{"formula": "ordered Ge₀.₇Si₀.₃", "sg": "R3m, rhombohedral", "xc": "PBEsol", "volume [Å^3/atom]": 22}
{"formula": "SrZrO3", "sg": "Pm-3m", "case": "on the lattice of BaZrO3", "xc": "PBE", "lowest q = 0 optical phonon frequency ν_opt (minus sign if imaginary) [cm⁻¹]": -83.87, "average ε_∞": 4.614, "static refractive index n(0) averaged over directions": 2.148, "extraordinary minus ordinary refractive index": 0.000}
{"formula": "SnSi3C2Ge2", "sg": "Pm", "xc": "GFN1-xTB (tight binding)", "electronic density of states near the Fermi level (within about 0.2 eV) [states/eV per atom]": 0.036}
{"formula": "PbVO₂Se", "sg": "P4/mmm, tetragonal", "xc": "PET-OMat-S (machine-learned potential)", "volume [Å^3/atom]": 17}
{"formula": "strontium nickel arsenide SrNiAs", "sg": "P2₁3, cubic", "xc": "PBE", "ΔH_f [eV atom⁻¹]": -0.7}
{"formula": "titanium niobium silicide TiNbSi₄", "sg": "Amm2, orthorhombic", "case": "-4.5% isotropic strain within the (001) plane", "xc": "PBE", "volume [Å^3/atom]": 14}
{"formula": "ordered AlP₀.₈Sb₀.₂", "sg": "I4̄, tetragonal", "xc": "MACE-MPA-0 (machine-learned potential)", "ΔH_f [eV atom⁻¹]": -0.5}
{"formula": "Ti2V2WMo", "sg": "C2/m", "xc": "r2SCAN", "theoretical VBM–CBM gap [eV]": 0.0}
{"formula": "TaSnSe4", "sg": "P2/m", "case": "on the lattice of TaPtSe4", "xc": "PBE", "theoretical VBM–CBM gap [eV]": 0.0}
{"formula": "eta-AuSn₄", "sg": "Ccce, orthorhombic", "case": "-0.75% isotropic strain within the (010) plane", "xc": "r2SCAN", "length of lattice vector a [angstrom]": 6.443, "b-axis lattice constant [angstrom]": 12.13, "c lattice constant [angstrom]": 6.486, "mass per unit volume [g/cm3]": 8.803, "mean nearest-neighbour distance [angstrom]": 2.884, "minimum first-shell coordination distance d_min of Sn [angstrom]": 2.884, "experiment": "AuSn4 (Ccce): a = 6.547, b = 11.757, c = 6.496 Å (X-ray diffraction, on the paper's own axes); unstrained AuSn4 (η, PtSn4 type, Aea2): density = 9.2 g/cm³"}
{"formula": "SnSSe", "case": "sheet", "xc": "PBE", "average two-dimensional elastic modulus E_2D [N/m]": 60.41}
{"formula": "lithium tantalum niobium oxide Li₂TaNbO₆", "sg": "R3̄, rhombohedral", "xc": "PBEsol", "length of lattice vector a [angstrom]": 5.162, "c lattice constant [angstrom]": 13.72, "mass per unit volume [g/cm3]": 6.037, "mean nearest-neighbour distance [angstrom]": 1.982, "minimum first-shell coordination distance d_min of Ta [angstrom]": 1.983, "maximum distance from Ta to its first-shell neighbors [angstrom]": 1.983}